We ran GGA-PBEsol on Al<sub>4</sub>Ni (space group I4/m) (ε<sub>biax</sub> = -2.4% in the (001) plane) and found that its cell volume per atom is 13.9 Å^3/atom. We ran r²SCAN on Zr3PdNi3P4 (space group Pm) and found that its cell volume per atom is 15.2 Å^3/atom. When CuAu<sub>2</sub> (space group Cmcm) is calculated with PET-MAD-S 1.6 (machine-learned potential), the cell volume per atom is 15.8 Å^3/atom. Experiment gives Cu2GeSe3 (Cc) a volume of 21.48 Å³/atom (293 K, diffraction). When orthorhombic Cu<sub>2</sub>GeSe<sub>3</sub> is calculated with AM05, the cell volume per atom is 22.1 Å^3/atom.